DFT results

Crystal	Space group	Case	Theory	Remark	Result	lab value
Ca2GdTaO6 double perovskite	-	-	PBE+U	-	atomic volume 14 Å3/atom	-
Ge3Si3N8	R-3m	-	DFT-PBE	-	atomic volume 9 Å3/atom	-
Pd	Fm-3m	-	DFT-PBE	doubtful	C11 200.3 GPa; C12 151.7 GPa; Poisson's ratio (Hill) 0.381; longitudinal sound velocity vl (polycrystalline) 4.421 km s⁻¹	C11 227.1 GPa (cubic, single crystal), C12 176 GPa (single crystal, 300 K), Poisson's ratio 0.393 (polycrystal, 291 K, pure, cast), longitudinal speed of sound 4.599 km/s (298 K, quasi-isotropic)
Ge2Sb2Se5	Cm	-0.8% biaxial strain in the (010) plane	MACE-MPA-0 (machine-learned potential)	-	total energy per atom referenced to zero strain -2.726 meV atom⁻¹; mean in-plane normal stress in the tension-positive convention -0.265 GPa	-
Pt2Sn3	P63/mmc	-	DFT-PBEsol	-	compression modulus 120 GPa	-
Zn2Hg2SeSTe2	Pmm2	-	Stillinger-Weber (force field)	-	Voigt–Reuss–Hill shear modulus 21.58 GPa; Young's modulus (Voigt–Reuss–Hill average) 58.10 GPa	-
Zn2STe	P-4m2	-	PET-OMat-S (machine-learned potential)	-	compression modulus 52 GPa	-
ZnSn3O4	I4mm	+2% uniaxial strain along [001]	PBE+D3(BJ)	-	atomic volume 17 Å3/atom	-
Cs2MnSe2	Ibam	-	DFT (LDA)	-	me* 7.62 m_e	-
half-Heusler TiNiSi	-	-	DFT-PBEsol	-	formation enthalpy -0.8 eV atom⁻¹	-
Bi2InN3	P-3m1	-	DFT (LDA)	-	atomic volume 15 Å3/atom	-
Sc2Ti2O7	C2/m	-	PET-OMat-S (machine-learned potential)	-	atomic volume 13 Å3/atom	-
Nb2CN	Imm2	-	revPBE	-	average DOS within approximately ±0.4 eV of the Fermi level 0.432 states/eV per atom	-
LuVIn	Fmm2	-	MACE-MPA-0 (machine-learned potential)	-	atomic volume 22 Å3/atom	-
WZ AlAs	-	-	DFT-r2SCAN	-	transverse sound velocity vt of the polycrystalline aggregate 3.450 km s⁻¹; Debye temperature (elastic) 402.1 K	AlAs (F-43m): Debye temperature 416 K (single crystal)
Mg4GeSiO8	P3m1	+1.5% biaxial strain in the (0001) plane	DFT-PBE	-	atomic volume 11 Å3/atom	-
GdAu2Sb2	P21/m	-	PBE+U	-	calculated E_CBM − E_VBM over the mesh k-points only (may exceed the true Eg, taken as 0 if below 0.1 eV) 0.00 eV	-
GaAlBN3	Amm2	-	rVV10	doubtful	hole conductivity effective mass (directional harmonic mean) 1.681 m_e	-
NbW2Mo3S6Se6	P-62m	-1.5% uniaxial strain along [0001]	rev-vdW-DF2	-	calculated Eg 0.0 eV	-
α-quartz SiO2	P3121	+1% biaxial strain in the (11-20) plane	DFT-PBE	-	ε⊥ (normal to the (11-20) plane) -0.100 %	-
NbO2	-	isolated sheet, -0.8% uniaxial strain along a shortest lattice vector	DFT-PBEsol	without LO-TO splitting	maximum zone-center phonon frequency (no LO-TO splitting) 699 cm-1	-
In2GaAl3Sb6	Cm	-	PET-MAD-S 1.6 (machine-learned potential)	-	compression modulus 48 GPa	-
TaNbO5	Pmm2	+1.12% shear strain between [100] and [001]	DFT-r2SCAN	-	mean nearest-neighbour distance 1.879 Å; minimum distance from Ta to its nearest neighbors 1.849 Å; maximum first-shell bond length around tantalum 2.198 Å	-
ScGaSi2O7	C2	-	DFT-PBE	-	me* 0.62 m_e	-
FeB	Pnma	-	DFT-PBEsol	-	average DOS within approximately ±0.2 eV of the Fermi level 0.793 states/eV per atom; spin polarization near the Fermi level -77.56 %; max. atomic spin moment ms 1.161 μB	ordered moment 1.1 μB (for Fe, 4 K, magnetisation)
FeCoPtNi	Pmmm	-	DFT-r2SCAN	-	average DOS within approximately ±0.2 eV of the Fermi level 0.465 states/eV per atom; ⟨vF⟩ 4.616 10⁵ m/s; spin polarization near the Fermi level -37.28 %; max. atomic spin moment ms 3.140 μB	-
Ba2CaIrO6	Fm-3m	+1.6% uniaxial strain along [001]	DFT-PBE	not the ground state; doubtful	average DOS within approximately ±0.2 eV of the Fermi level 0.175 states/eV per atom; spin polarization near the Fermi level 24.97 %	-
BaCd4La	F-43m	+0.75% uniaxial strain along [001]	PET-OMAD-S (machine-learned potential)	-	atomic volume 27 Å3/atom	-
Pt3S2Se4	C2/m	-	r²SCAN+rVV10	-	average DOS within approximately ±0.2 eV of the Fermi level 0.119 states/eV per atom	-
SnZrSe4	I-4	+3% biaxial strain in the (001) plane	DFT-r2SCAN	-	me* 0.67 m_e	-
BaPd2Sb2	P4/mmm	-1% biaxial strain in the (001) plane	DFT-PBEsol	-	unit-cell edge length a 4.453 Å; c 6.156 Å; mass density 8.076 g/cm³; mean nearest-neighbour distance 2.854 Å; minimum distance from Sb to its nearest neighbors 2.688 Å; maximum first-shell bond length around antimony 3.144 Å	-
Si2CGe	Cm	+1% uniaxial strain along [100]	DFT-r2SCAN	-	calculated Eg 0.0 eV	-